First-principles data

At the r2SCAN+rVV10 level, Be7Zn2HgTe10 (#5) shows a lattice thermal conductivity in its best direction at 300 K by the Boltzmann equation in r2SCAN of 6.43 W/(m K).

At the DFT (r2SCAN) level, CsTlTi4V6O24 (R-3) (temperature: 300) shows a lattice thermal conductivity in its best direction at 300 K by the Boltzmann equation in r2SCAN of 1.30 W/(m K), a mean lattice thermal conductivity with one isotope of each element at 300 K by the Boltzmann equation in r2SCAN of 1.26 W/(m K), a share of the heat-carrying phonons' scattering that is by four-phonon collisions at 300 K by the Boltzmann equation in r2SCAN of 23.9 %, a free path beyond which half of the heat is carried at 300 K by the Boltzmann equation in r2SCAN of 0.9 nm, a lattice thermal conductivity along a at 300 K by the Boltzmann equation in r2SCAN of 1.23 W/(m K) and a lattice thermal conductivity along b at 300 K by the Boltzmann equation in r2SCAN of 1.23 W/(m K).

At the DFT (r2SCAN) level, wurtzite BeTe (temperature: 300) shows a lattice thermal conductivity in its best direction at 300 K by the Boltzmann equation in r2SCAN of 61.29 W/(m K), a mean lattice thermal conductivity with one isotope of each element at 300 K by the Boltzmann equation in r2SCAN of 118.67 W/(m K), a share of the heat-carrying phonons' scattering that is by four-phonon collisions at 300 K by the Boltzmann equation in r2SCAN of 10.4 %, a free path beyond which half of the heat is carried at 300 K by the Boltzmann equation in r2SCAN of 138.2 nm, a lattice thermal conductivity along a at 300 K by the Boltzmann equation in r2SCAN of 61.29 W/(m K) and a lattice thermal conductivity along b at 300 K by the Boltzmann equation in r2SCAN of 61.29 W/(m K).

According to DFT (r2SCAN), AlLiO2 (#115) (temperature: 300, grain: 20) has a lattice thermal conductivity in its best direction at 300 K by the Boltzmann equation in r2SCAN of 105.90 W/(m K), a mean lattice thermal conductivity with one isotope of each element at 300 K by the Boltzmann equation in r2SCAN of 82.97 W/(m K), a share of the heat-carrying phonons' scattering that is by four-phonon collisions at 300 K by the Boltzmann equation in r2SCAN of 4.3 %, a free path beyond which half of the heat is carried at 300 K by the Boltzmann equation in r2SCAN of 57.4 nm, a lattice thermal conductivity along a at 300 K by the Boltzmann equation in r2SCAN of 105.90 W/(m K) and a lattice thermal conductivity along b at 300 K by the Boltzmann equation in r2SCAN of 105.90 W/(m K). Experiment gives AlLiO2 (P41212) a thermal conductivity of 13.5 W/(m K) (300 K, experimental value quoted from Ortiz et al.).

According to DFT (r2SCAN), In2Zn15P12 (#15) (temperature: 300) has a lattice thermal conductivity in its best direction at 300 K by the Boltzmann equation in r2SCAN of 0.76 W/(m K), a mean lattice thermal conductivity with one isotope of each element at 300 K by the Boltzmann equation in r2SCAN of 0.67 W/(m K), a share of the heat-carrying phonons' scattering that is by four-phonon collisions at 300 K by the Boltzmann equation in r2SCAN of 31.1 %, a free path beyond which half of the heat is carried at 300 K by the Boltzmann equation in r2SCAN of 1.1 nm, a lattice thermal conductivity along a at 300 K by the Boltzmann equation in r2SCAN of 0.75 W/(m K) and a lattice thermal conductivity along b at 300 K by the Boltzmann equation in r2SCAN of 0.76 W/(m K).

According to r2SCAN+rVV10, GaZn2CuS4 (#82) (temperature: 300) has a lattice thermal conductivity in its best direction at 300 K by the Boltzmann equation in r2SCAN of 17.67 W/(m K), a mean lattice thermal conductivity with one isotope of each element at 300 K by the Boltzmann equation in r2SCAN of 17.89 W/(m K), a share of the heat-carrying phonons' scattering that is by four-phonon collisions at 300 K by the Boltzmann equation in r2SCAN of 16.0 %, a free path beyond which half of the heat is carried at 300 K by the Boltzmann equation in r2SCAN of 287.2 nm, a lattice thermal conductivity along a at 300 K by the Boltzmann equation in r2SCAN of 17.67 W/(m K) and a lattice thermal conductivity along b at 300 K by the Boltzmann equation in r2SCAN of 17.67 W/(m K).

According to DFT (r2SCAN), TaCu3Te3Se (#160) (temperature: 300) has a lattice thermal conductivity in its best direction at 300 K by the Boltzmann equation in r2SCAN of 4.22 W/(m K), a mean lattice thermal conductivity with one isotope of each element at 300 K by the Boltzmann equation in r2SCAN of 4.25 W/(m K), a share of the heat-carrying phonons' scattering that is by four-phonon collisions at 300 K by the Boltzmann equation in r2SCAN of 7.5 %, a free path beyond which half of the heat is carried at 300 K by the Boltzmann equation in r2SCAN of 68.9 nm, a lattice thermal conductivity along a at 300 K by the Boltzmann equation in r2SCAN of 4.20 W/(m K) and a lattice thermal conductivity along b at 300 K by the Boltzmann equation in r2SCAN of 4.20 W/(m K).

At the DFT (r2SCAN) level, CdZn3Sb8 (C2) (temperature: 300) shows a lattice thermal conductivity in its best direction at 300 K by the Boltzmann equation in r2SCAN of 4.44 W/(m K), a mean lattice thermal conductivity with one isotope of each element at 300 K by the Boltzmann equation in r2SCAN of 4.13 W/(m K), a share of the heat-carrying phonons' scattering that is by four-phonon collisions at 300 K by the Boltzmann equation in r2SCAN of 11.4 %, a free path beyond which half of the heat is carried at 300 K by the Boltzmann equation in r2SCAN of 203.9 nm, a lattice thermal conductivity along a at 300 K by the Boltzmann equation in r2SCAN of 4.44 W/(m K) and a lattice thermal conductivity along b at 300 K by the Boltzmann equation in r2SCAN of 4.34 W/(m K).

According to r2SCAN+rVV10, Ga12CdAg2Te20 (#146) (temperature: 300) has a lattice thermal conductivity in its best direction at 300 K by the Boltzmann equation in r2SCAN of 0.82 W/(m K), a mean lattice thermal conductivity with one isotope of each element at 300 K by the Boltzmann equation in r2SCAN of 0.76 W/(m K), a share of the heat-carrying phonons' scattering that is by four-phonon collisions at 300 K by the Boltzmann equation in r2SCAN of 10.4 %, a free path beyond which half of the heat is carried at 300 K by the Boltzmann equation in r2SCAN of 78.5 nm, a lattice thermal conductivity along a at 300 K by the Boltzmann equation in r2SCAN of 0.72 W/(m K) and a lattice thermal conductivity along b at 300 K by the Boltzmann equation in r2SCAN of 0.72 W/(m K).

At the DFT (r2SCAN) level, clinopyroxene ZnSiO3 (C2/c) shows a lattice thermal conductivity in its best direction at 300 K by the Boltzmann equation in r2SCAN of 5.54 W/(m K).

According to DFT (r2SCAN), PtBaO3 (#185) (temperature: 300) has a lattice thermal conductivity in its best direction at 300 K by the Boltzmann equation in r2SCAN of 23.54 W/(m K), a mean lattice thermal conductivity with one isotope of each element at 300 K by the Boltzmann equation in r2SCAN of 10.22 W/(m K), a share of the heat-carrying phonons' scattering that is by four-phonon collisions at 300 K by the Boltzmann equation in r2SCAN of 5.6 %, a free path beyond which half of the heat is carried at 300 K by the Boltzmann equation in r2SCAN of 31.0 nm, a lattice thermal conductivity along a at 300 K by the Boltzmann equation in r2SCAN of 1.98 W/(m K) and a lattice thermal conductivity along b at 300 K by the Boltzmann equation in r2SCAN of 1.98 W/(m K).

At the DFT (r2SCAN) level, Be3B8O6N6 (#25) (temperature: 300) shows a lattice thermal conductivity in its best direction at 300 K by the Boltzmann equation in r2SCAN of 53.65 W/(m K), a mean lattice thermal conductivity with one isotope of each element at 300 K by the Boltzmann equation in r2SCAN of 27.69 W/(m K), a share of the heat-carrying phonons' scattering that is by four-phonon collisions at 300 K by the Boltzmann equation in r2SCAN of 11.0 %, a free path beyond which half of the heat is carried at 300 K by the Boltzmann equation in r2SCAN of 29.4 nm, a lattice thermal conductivity along a at 300 K by the Boltzmann equation in r2SCAN of 53.65 W/(m K) and a lattice thermal conductivity along b at 300 K by the Boltzmann equation in r2SCAN of 16.96 W/(m K).